Computed values

We ran MACE-MPA-0 (machine-learned potential) on rock-salt vanadium mononitride and found that its atomic volume is 8.4 A^3/atom. Experimentally, it has a volume of 8.77 Å³/atom (diffraction). When a freestanding sheet of ordered Hf0.25Zr0.75Se1.5S0.5 is calculated with DFT-PBEsol, the conduction band minimum below the vacuum level is 5.29 eV. When ordered Mg0.5Zn0.5O (space group No. 156) is calculated with HSEsol, the computed minimum direct energy gap is 3.402 eV. Experimentally, Mg0.5Zn0.5O (alloy, P63mc) has a band gap of 4.5 eV (film). When Sn4ZrGe5 (space group No. 160) is calculated with MACE-MPA-0 (machine-learned potential), the Hill shear modulus is 8.65 GPa, the Hill Young's modulus E_H is 24.50 GPa, the elastic modulus C11 is 64.92 GPa, the elastic modulus C12 is 36.65 GPa, the elastic modulus C13 is 37.98 GPa and the elastic modulus C33 is 85.86 GPa. We ran WC on a freestanding sheet of lead selenite and found that its computed VBM–CBM gap is 1.06 eV. When WNb2Mo3Co7 (space group No. 160) (+0.75% biaxial strain in the (11-20) plane) is calculated with DFT-PBEsol, the net magnetization is 0.14 μB/atom. We ran PET-OMAD-S (machine-learned potential) on ordered Ta0.5Nb0.5S1.5Se0.5 (space group No. 156) (remark: doubtful: it includes the strain energy of another functional's geometry) and found that its E_f is -1.06 eV per atom. We ran DFT-PBEsol on HfSnW2N4O4 (space group No. 8) and found that its electron band mass is 0.96 m_0. We ran SCAN on Hf2CN (space group No. 166) (remark: doubtful: it includes the strain energy of another functional's geometry) and found that its E_f is -1.61 eV per atom. When rock-salt InN (space group Fm-3m) is calculated with DFT-PBEsol, the Hill shear modulus is 104.1 GPa, the Hill Young's modulus E_H is 261.4 GPa, the elastic modulus C11 is 286.2 GPa, the elastic modulus C12 is 123.9 GPa and the elastic modulus C44 is 123.0 GPa. We ran DFT-PBEsol on Ti5Ge3 (space group No. 193) (+2% biaxial strain in the (0001) plane, other dimensions held) and found that its electronic DOS in a window of about ±0.4 eV centered on the Fermi energy is 0.746 states/eV per atom, its E_strained − E_unstrained is 12.71 meV per atom and its half-trace of the in-plane stress tensor (compression negative) is 7.151 GPa. When Ba2TiSnO6 (space group No. 25) (-2% biaxial strain in the (001) plane) is calculated with DFT-PBE (remark: without LO-TO splitting), the highest Γ-point phonon frequency is 731 cm^-1. When InBN2 (space group P-4m2) (+1% uniaxial strain along [110]) is calculated with HSE06@PBE, the computed VBM–CBM gap is 1.76 eV. We ran PBE+D3(BJ) on TiPtSe4 (space group P2/m) and found that its atomic volume is 20.7 A^3/atom. When SBT (space group No. 139) (at 6 GPa) is calculated with DFT-r2SCAN, the atomic volume is 12.9 A^3/atom. Experiment gives SrBi2Ta2O9 (I4/mmm) at ambient pressure a volume of 13.85 Å³/atom (diffraction). We ran DFT-r2SCAN on Ti2TaPd3Ge3 (space group No. 38) (-1.5% biaxial strain in the (100) plane) and found that its length of lattice vector a is 3.825 Å, its b-axis lattice constant is 11.17 Å, its cell length c is 6.492 Å, its calculated density is 9.743 g/cm3, its average nearest-neighbour interatomic distance is 2.528 Å and its shortest Pd–X distance (X in the first shell) is 2.423 Å.